Computed values

Q: What does BLYP give for CuSiO3·H2O (R-3) (remark: in its own antiferromagnetic order)?
A: The magnetic moment is 0.00 μB per atom.

Q: What does BLYP give for Ca2CuO3 (dicalcium cuprate) (Immm) (remark: in its own antiferromagnetic order)?
A: The magnetic moment is 0.00 μB per atom.

Task: estimate the PBE0 result for Mn2 Ta1 (P6_3/mmc) (remark: in its own antiferromagnetic order).
Answer: magnetic moment 0.00 μB per atom

Q: What does rev-vdW-DF2 give for TiAu2 (I4/mmm) (remark: in its own antiferromagnetic order)?
A: The magnetic moment is 0.00 μB per atom.

Q: What does optB88-vdW give for AlB2-type MnB2 (P6/mmm) (remark: in its own antiferromagnetic order)?
A: The magnetic moment is 0.00 μB per atom.
When MnB2 (P6/mmm) is measured, the saturation moment per atom is 0.0833 μB (AlB2 type, bulk magnetic measurements).

Q: What does revPBE give for A15 V3Si (Pm-3n)?
A: The magnetic moment is 0.00 μB per atom.

Task: estimate the RPBE result for Gd1 Pd3 (Pm-3m) (remark: in its own antiferromagnetic order).
Answer: magnetic moment 0.00 μB per atom
Experimentally, Gd1 Pd3 (Pm-3m) has a saturation moment per atom of 1.75 μB (cubic AuCu3 type, 1.8 K, isothermal magnetisation).

Q: What does HSE06+D3 give for La4Ni3O10 (Cmce)?
A: The magnetic moment is 0.24 μB per atom.

Q: What does PBE+D3 give for FeAl2O4 (Fd-3m) (remark: D3 may have made this false; in its own antiferromagnetic order)?
A: The magnetic moment is 0.00 μB per atom.

Task: estimate the vdW-DF-cx result for GaMo4S8 (F-43m).
Answer: magnetic moment 0.08 μB per atom

Task: estimate the rVV10 result for D022 VAl3 (I4/mmm).
Answer: magnetic moment 0.00 μB per atom

Task: estimate the HSE06+D3 result for KFeO2 (potassium ferrite) (Pbca) (remark: in its own antiferromagnetic order).
Answer: magnetic moment 0.00 μB per atom

Q: What does r2SCAN+U give for delafossite cuprous ferrite (remark: in its own antiferromagnetic order)?
A: The magnetic moment is 0.00 μB per atom.
In experiments on it, the saturation moment per atom is 1.25 μB (delafossite, rhombohedral, powder, in a saturating field, 8 K, pulsed-field magnetization).

Task: estimate the DFT-HSE06 result for Gd1 Rh2 Si2 (I4/mmm) (remark: in its own antiferromagnetic order).
Answer: magnetic moment 0.00 μB per atom

Q: What does DFT-HSE06 give for Heusler Co2FeGa?
A: The magnetic moment is 1.51 μB per atom.
In the lab, it shows a saturation moment per atom of 1.292 μB.

Q: What does PBE0 give for Rh2 Sn1 V1 (I4/mmm) (remark: in its own antiferromagnetic order)?
A: The magnetic moment is 0.00 μB per atom.

Q: What does LAK give for magnesiochromite (magnesium chromite) (remark: in its own antiferromagnetic order)?
A: The magnetic moment is 0.00 μB per atom.

Task: estimate the optB88-vdW result for O29 W10 (P2/m).
Answer: magnetic moment 0.00 μB per atom

Task: estimate the HSE06+D3 result for hexagonal Sc3In.
Answer: magnetic moment 0.46 μB per atom
Experiment gives it a saturation moment per atom of 0.038 μB (approximate).

Task: estimate the DFT-PBE result for As2 Eu1 In2 (P6_3/mmc).
Answer: magnetic moment 1.40 μB per atom
When As2 Eu1 In2 (P63/mmc) is measured, the saturation moment per atom is 1.38 μB (single crystal, in a saturating field, 2 K, magnetization isotherm).

Q: What does DFT (LDA) give for green phase BaDy2CuO5 (remark: in its own antiferromagnetic order; 4f moments left out)?
A: The magnetic moment is 0.00 μB per atom.

Q: What does r2SCAN+D4 give for perovskite europium titanate (Pm-3m) (remark: in its own antiferromagnetic order)?
A: The magnetic moment is 0.00 μB per atom.
Experiment gives EuTiO3 (perovskite, slightly tetragonal at low temperature, I4/mcm) a saturation moment per atom of 1.346 μB (powder, SQUID magnetometry).

Task: estimate the optB86b-vdW result for iseite (Mn2Mo3O8).
Answer: magnetic moment 0.00 μB per atom

Task: estimate the revPBE+D3 result for L12 Zr3Al.
Answer: magnetic moment 0.00 μB per atom

Task: estimate the BLYP result for Ce1 Na1 P2 Se6 (P2_1/c).
Answer: magnetic moment 0.10 μB per atom

Q: What does LAK give for Al2 Fe3 O12 Si3 (Ia-3d) (remark: in its own antiferromagnetic order)?
A: The magnetic moment is 0.00 μB per atom.

Q: What does revPBE+D3 give for scacchite (manganese(II) chloride) (remark: D3 may have made this false; in its own antiferromagnetic order)?
A: The magnetic moment is 0.00 μB per atom.

Q: What does revPBE+D3 give for beta-sodium ferrite (remark: in its own antiferromagnetic order)?
A: The magnetic moment is 0.00 μB per atom.
As measured, NaFeO2 (R-3m) has a saturation moment per atom of 1.25 μB (in a saturating field, pulsed-field magnetization to 25 T).

Task: estimate the vdW-DF3-opt2 result for hexagonal manganese arsenide (remark: in its own antiferromagnetic order).
Answer: magnetic moment 0.00 μB per atom
When it is measured, the saturation moment per atom is 1.8 μB (polycrystal, 2 K, SQUID magnetometry).

Task: estimate the LAK result for A15 triniobium aluminide (Pm-3n).
Answer: magnetic moment 0.29 μB per atom

Task: estimate the vdW-DF-cx result for palladosilicide (palladium silicide).
Answer: magnetic moment 0.00 μB per atom

Task: estimate the revPBE result for BaEr2CuO5 (Pnma) (remark: in its own antiferromagnetic order; 4f moments left out).
Answer: magnetic moment 0.00 μB per atom